Calculated properties

inverse perovskite Ti₃InC; GGA-PBEsol; highest phonon frequency at q = 0 for the cell used in the calculation 661.7 1/cm; Poisson's ratio (Voigt–Reuss–Hill average) 0.240; isotropic aggregate V_P 6.943 km/s; polycrystalline transverse sound velocity 4.060 km/s; elastic-constant Debye temperature T_D 545.7 K
alpha-CdSO4 [Pmn21]; LDA; cell volume per atom 12 Å³ per atom; vs observed: volume = 12.12 Å³/atom (diffraction)
CaCu4Cd [F-43m], on the lattice of CaCu4In; MACE-MPA-0 (machine-learned potential); lowest zone-center optical phonon frequency (negative if imaginary) 83.45 1/cm
Zr2Ag [Immm]; MS-PBEl (remark: doubtful: it includes the strain energy of another functional's geometry); enthalpy of formation -0.2 eV per atom
MgZn7S7Se [P3m1]; GW (G0W0 from PBE); calculated energy gap 3.1 eV
tetragonal K₃NbO₄ [I4/mmm]; r²SCAN; stiffness matrix element C33 80.55 GPa; stiffness matrix element C44 30.41 GPa; Poisson's ratio (Voigt–Reuss–Hill average) 0.274; isotropic aggregate V_P 5.900 km/s; polycrystalline transverse sound velocity 3.291 km/s; elastic-constant Debye temperature T_D 431.6 K
AlB2-type NbB2 [P6/mmm], +1.6% biaxial strain in the (10-10) plane, other dimensions held; PBEsol+SOC; lowest zone-center optical phonon frequency (negative if imaginary) 398.0 1/cm
monoclinic La₂Pt₂IBr [C2/m]; rVV10 (remark: doubtful); m_e* 1.51 m_e
tetragonal BeZnCd₂Se₄ [P4̄2m]; LDA (remark: doubtful); direction-averaged optical dielectric constant 7.536; direction-averaged n(0) 2.745
LiZnPSe4 [I-4]; rSCAN; calculated energy gap 2.0 eV
ZnCdSn2P2As2 [C2], +3% uniaxial strain along [001], other dimensions held; HSE; calculated minimum direct energy gap 0.712 eV; energy relative to the unstrained structure 6.342 meV atom⁻¹; uniaxial stress σ (positive in tension) 2.629 GPa
orthorhombic K₄Br₃Cl [Imm2]; MS0; cell volume per atom 44 Å³ per atom
orthorhombic LaGdLu₂Co₄Si₄ [Imm2]; r²SCAN; enthalpy of formation -0.7 eV per atom
monoclinic SnBr₂I₂ [C2/c]; rVV10; incompressibility 11 GPa
trigonal Ca₂FeO₃ [P3̄m1]; r²SCAN; cell volume per atom 12 Å³ per atom
BaIrNiGa [R3m]; r2SCAN+rVV10; cell volume per atom 22 Å³ per atom